Computed values

compound	space group	case	method	remark	result	experiment
tetragonal NiRuZrSi2	I-4m2	-	HISS	-	volume 14.2 Å³ per atom	-
rhombohedral Al4GaAs3N2	R3m	-	r²SCAN	-	calculated band gap 0.00 eV	-
hexagonal Pt6WV	P-6m2	-	HISS+SOC	-	density of states within about 0.2 eV of the Fermi level 0.271 states/eV per atom	-
trigonal AlYN2	P3m1	-	PET-OMat-S (machine-learned potential)	-	volume 14.5 Å³ per atom	-
orthorhombic IrVO4	Cmmm	-	r²SCAN	-	lattice constant a 6.350 Å; lattice constant b 6.351 Å; lattice constant c 3.047 Å; density 8.300 g/cm³; mean distance to the nearest neighbour 1.931 Å; mean distance from V to its 6 nearest neighbours 1.934 Å	-
Li	Im-3m	-	HSE06	-	density of states within about 0.4 eV of the Fermi level 0.408 states/eV per atom	-
orthorhombic ScMgB4	Pmmm	1/1 SL	mBEEF	-	density of states within about 0.4 eV of the Fermi level 0.178 states/eV per atom	-
chalcopyrite copper indium telluride	-	-	r²SCAN	-	volume 30.3 Å³ per atom	volume = 29.33 Å³/atom (diffraction)
tetragonal Co3Ge	I4/mmm	-	HSE06	doubtful	volume 12.1 Å³ per atom	-
monoclinic ordered Sn0.125Ge0.875AsSe	P2	-	r2SCAN+D3(BJ)	-	formation energy -0.20 eV per atom	-
tetragonal Cu2AgI4	P-42m	(001) plane strained biaxially by -2.4%	PET-MAD-S 1.6 (machine-learned potential)	-	lowest optical phonon at the zone centre (negative if imaginary) 41.64 cm⁻¹	-
CrB-type vanadium monoboride	-	-	AM05	-	density of states within about 0.2 eV of the Fermi level 0.306 states/eV per atom; mean Fermi velocity 4.035 10⁵ m/s	-
cubic dinickel silicide	Fm-3m	-	r²SCAN	-	density of states within about 0.2 eV of the Fermi level 0.664 states/eV per atom; mean Fermi velocity 4.405 10⁵ m/s	-
2H-VTe2	P63/mmc	-	rVV10	-	volume 26.6 Å³ per atom	VTe2 (C2/m): volume = 24.47 Å³/atom (diffraction)
triclinic GaHgF4	P-1	-	r2SCAN+D3(BJ)+SOC	-	formation energy -2.33 eV per atom	-
trigonal AlNbZrC	P-3m1	-	GGA-PBEsol	doubtful	electron-phonon coupling constant λ 0.236	-